Simulation summary

CaZn2 (P6/mmm, no. 191) was studied in DFT-PBE, where its mean atomic volume equals 22 Å^3/atom.

2H-copper indium oxide was studied in DFT-PBE (remark: doubtful: the gap is so narrow that the bands may be inverted), where its directional harmonic mean hole mass ⟨1/mh*⟩⁻¹ equals 2.829 m_0.

DyPtBi (F-43m, no. 216) was studied in DFT (r2SCAN), where its magnetic moment equals 1.6 Bohr magnetons per atom.

Within PET-OMat-S (machine-learned potential), TiBiAl2O6 (R3) is found to have a single-crystal elastic constant C44 of 69.49 GPa, a Poisson's ratio νH in the Hill approximation of 0.290, a polycrystalline longitudinal elastic wave velocity vl of 6.486 km/s, a S-wave velocity of the polycrystalline material of 3.530 km/s and a Debye temperature (elastic) of 533.4 K.

TiMo (Pm-3m) was studied in WC (remark: doubtful: it includes the strain energy of another functional's geometry), where its formation enthalpy equals 0.0 eV per atom.

Within PBE+D3(BJ), CdHgCl2Br2 (P2_1/m, no. 11) (P21/m ordered phase, 67% dissimilar pairs) is found to have a mean atomic volume of 28 Å^3/atom.

Within DFT-PBEsol, Co2Ni3Cu3 (P4mm, no. 99) (+1% (110) biaxial strain) is found to have an a-axis lattice constant of 2.467 Å, a unit-cell edge length c of 14.18 Å, a mass per unit volume of 9.324 g/cm^3, an average nearest-neighbor distance of 2.437 Å, a shortest Ni nearest-neighbour distance of 2.426 Å and a first-shell Ni bond distance (max.) of 2.519 Å.

Within PET-MAD-S 1.6 (machine-learned potential), ZrTiSi2 (Cmmm) (remark: without LO-TO splitting) is found to have a maximum zone-center phonon frequency (no LO-TO splitting) of 341 cm⁻¹.

Within RPBE, Ga2AlBP4 (Pm, no. 6) (-1.5% (001) biaxial strain) is found to have a theoretical VBM–CBM gap of 0.7 eV.

TiW2MoS8 (P3m1) was studied in optB88-vdW, where its DOS near EF (about ±0.4 eV) equals 0.138 states/eV per atom.

Within PBE+D3(BJ), hafnium(IV) fluoride (HfF4) (P2/c, no. 13) (remark: without LO-TO splitting) is found to have a maximum zone-center phonon frequency (no LO-TO splitting) of 557 cm⁻¹.

YAlN2 (P3m1, no. 156) was studied in RPBE, where its electron band mass equals 0.25 m_0.

Si5Ge2Sn3 (Cm) (+1% biaxial strain in the (001) plane) was studied in PET-OMat-S (machine-learned potential), where its E_strain equals 1.688 meV/atom and its average in-plane stress (tensile positive) equals 1.048 GPa.

In4PAs2Sb (Cm, no. 8) (-0.75% (001) biaxial strain) was studied in DFT-PBEsol, where its mean atomic volume equals 29 Å^3/atom.

Ni3Pd (Fm-3m, no. 225) was studied in DFT-PBEsol, where its magnetic moment equals 0.5 Bohr magnetons per atom. Experiment gives Ni0.75Pd0.25 (alloy, Fm-3m) a saturation moment per atom of 0.59 μB.

Nb3Co3GeSi2 (P-6) was studied in MACE-MPA-0 (machine-learned potential), where its mean atomic volume equals 14 Å^3/atom.

Within DFT-PBE, LaHF (F-43m, no. 216) (pressurized to 12 GPa) is found to have a lowest optical phonon frequency at Γ (imaginary shown as negative) of 309.5 cm⁻¹.

RuFe3C4 (R3, no. 146) was studied in DFT (LDA), where its a-axis lattice constant equals 5.839 Å, its unit-cell edge length c equals 6.977 Å, its mass per unit volume equals 7.658 g/cm^3, its average nearest-neighbor distance equals 1.874 Å, its shortest Ru nearest-neighbour distance equals 1.960 Å and its first-shell Ru bond distance (max.) equals 2.009 Å.

FeCoO3 (R-3, no. 148) was studied in PET-OMat-S (machine-learned potential), where its single-crystal elastic constant C44 equals 110.0 GPa, its Poisson's ratio νH in the Hill approximation equals 0.278, its polycrystalline longitudinal elastic wave velocity vl equals 7.572 km/s, its S-wave velocity of the polycrystalline material equals 4.198 km/s and its Debye temperature (elastic) equals 655.4 K.

Within DFT-PBEsol, In2GaAl3N6 (P3m1, no. 156) (pressurized to 10 GPa) is found to have a directional harmonic mean hole mass ⟨1/mh*⟩⁻¹ of 0.683 m_0.

chromium mononitride (CrN) (I4/mmm, no. 139) (-1.5% (001) biaxial strain) was studied in DFT-PBEsol, where its a-axis lattice constant equals 2.841 Å, its unit-cell edge length c equals 4.078 Å, its mass per unit volume equals 6.662 g/cm^3, its average nearest-neighbor distance equals 2.009 Å, its shortest Cr nearest-neighbour distance equals 2.009 Å and its first-shell Cr bond distance (max.) equals 2.039 Å. In the lab, unstrained CrN (fcc, Fm-3m) shows a density of 6.12 g/cm³.

PtGe3Se3Te (P4/mmm) (-1% uniaxial strain along [110]) was studied in PET-OMAD-S (machine-learned potential), where its mean atomic volume equals 21 Å^3/atom.

ScPb2SbO6 (P4/mmm, no. 123) (+3.6% (100) biaxial strain) was studied in DFT (r2SCAN), where its electron band mass equals 0.32 m_0.

Within DFT (r2SCAN), HfTa2NbC4 (Cm, no. 8) (-1.5% (001) biaxial strain) is found to have a mean atomic volume of 11 Å^3/atom.

Ag5CuSn2 (Pmm2, no. 25) was studied in PET-OMat-S (machine-learned potential), where its isotropic shear modulus μ (Hill approximation) equals 12.40 GPa and its Hill Young's modulus EH equals 35.23 GPa.

NbAs (I41md) was studied in DFT-PBEsol, where its mean atomic volume equals 17 Å^3/atom. When it is measured, the volume is 17.39 Å³/atom (diffraction).

Within PBEsol+D3(BJ), In3AlN4 (Pm) (+3% biaxial strain in the (001) plane) (remark: doubtful: the gap is so narrow that the bands may be inverted) is found to have an electron band mass of 0.05 m_0.

Within DFT-PBEsol, WTiSi2 (Imm2) is found to have a mean atomic volume of 14 Å^3/atom.

SnReS2Se2 (P3m1, no. 156) was studied in rSCAN, where its DOS near EF (about ±0.2 eV) equals 0.387 states/eV per atom.

Zr3O (R32, no. 155) ([0001]–[1-100] shear strain: +1.5%) was studied in DFT-PBEsol, where its DOS near EF (about ±0.4 eV) equals 0.638 states/eV per atom, its E_strain equals 0.959 meV/atom and its tangential stress equals 1.139 GPa.

Hf2Ti3MoN6 (Cm) was studied in DFT (r2SCAN), where its DOS near EF (about ±0.4 eV) equals 0.394 states/eV per atom.

Mn3Ir (P63/mmc) (+1.6% biaxial strain in the (11-20) plane, other dimensions held) was studied in DFT-PBEsol, where its average nearest-neighbor distance equals 2.445 Å, its shortest Mn nearest-neighbour distance equals 2.404 Å and its first-shell Mn bond distance (max.) equals 2.751 Å.